First-principles data

| compound | space group | case | functional | remark | calculated E_g [eV] | measured |
|---|---|---|---|---|---|---|
| Ir7Al | Immm | - | hybrid DFT (HSE06) | - | 0.00 | - |
| Br6GeRbSc | P312 | - | sX-LDA | - | 3.70 | - |
| CaSr5 | Pmmn | - | HISS | - | 0.00 | - |
| HgS | Pmn21 | (100) surface, 9.6 Å film | HSEsol | - | 1.06 | bulk HgS (red HgS, P3121): band gap 2.1 eV |
| (11-20) O4PuSr surface | R-3m | 3.9 Å film | hybrid DFT (HSE06) | - | 2.20 | - |
| ZrPt7Ge2 | I4/mmm | (100) surface, 4.0 Å film | DFT (r2SCAN) | - | 0.00 | - |
| (110) AuZr3 surface | P4/mmm | 4.5 Å film | hybrid DFT (HSE06) | - | 0.00 | bulk AuZr3 (Pm-3n): band gap 0 eV (a metal, no gap) |
| As3O16PSc2V2 | Cm | - | evGW0@r²SCAN | - | 3.63 | - |
| Hf2ZrCoCu2Al3 | Amm2 | - | HSE12s | - | 0.00 | - |
| (11-20) ordered In0.75Al0.25As surface | P3m1 | 8.4 Å film | DFT (LDA) | - | 1.20 | - |
| (010) Ag2GeHgSSe3 surface | Cm | 8.3 Å film | hybrid DFT (HSE06) | - | 2.20 | - |
| (100) FeNi3 surface | P4/nmm | 4.9 Å film | DFT-PBEsol | - | 0.00 | - |
| Ga2PtZr2 | P4/mbm | - | HISS | - | 0.00 | - |
| AsF2OSbSr2Ti2 | I4mm | - | HISS+SOC | - | 0.00 | - |
| (100) Nb2Ni surface | I4/mcm | 9.2 Å film | hybrid DFT (HSE06) | - | 0.00 | - |
| K2NaZnF6 | - | (110) film, about 9 Å thick, with Br for the outermost F | hybrid DFT (HSE06) | - | 0.00 | - |
| AgBa2Pd3Zn4 | C222 | - | DFT (r2SCAN) | - | 0.00 | - |
| O3SrTc | - | (110)-cut slab, about 10 Å thick (on the ordered crystal's own axes), with S for the outermost O | HSEsol | - | 1.25 | - |
| V5W2Cr | I4/mmm | (100) surface, 4.2 Å film | hybrid DFT (HSE06) | - | 0.00 | - |
| Pt2Se5TaTe | Cm | - | HSE06+D3(BJ) | - | 0.00 | - |
| (010) Al2O3 surface | C2/c | 11.5 Å film | sX-LDA | - | 4.99 | bulk Al2O3 (phase not stated): band gap 8.7 eV (approximate value) |
| (010) Co2LaZn5 surface | Immm | 7.2 Å film | DFT (r2SCAN) | - | 0.00 | - |
| (100) CuGaIrZn surface | I-4m2 | 5.7 Å film | vdW-DF-C09 | - | 0.00 | - |
| TaNb3Pt8 | Immm | - | hybrid DFT (HSE06) | - | 0.00 | - |
| Cu5Ni6W | Cmmm | - | DFT-PBEsol | - | 0.00 | - |
| (101) LaPd4Sn2 surface | I4/mcm | 8.8 Å film | hybrid DFT (HSE06) | - | 0.00 | - |
| Ti3In | P4/mmm | - | PBEsol+DMFT | - | 0.00 | - |
| SrCaSiGeN2 | Pm | - | hybrid DFT (HSE06) | - | 0.00 | - |
| HfTa4Ir5 | P4/mmm | (110) surface, 4.1 Å film | hybrid DFT (HSE06) | - | 0.00 | - |
| (010) B2CaIr2 surface | Fddd | 4.6 Å film | hybrid DFT (HSE06) | - | 0.00 | - |
| (001) AlInTe3 surface | P21/c | 11.1 Å film | hybrid DFT (HSE06) | - | 1.61 | - |
| (010) In3Se4 surface | C2/m | 9.9 Å film | DFT (LDA) | doubtful: a missing or small moment may come from starting with too little spin, or none | 0.00 | In3Se4 (phase not stated): optical gap 0.55 eV (approximate, self-doped n-type) |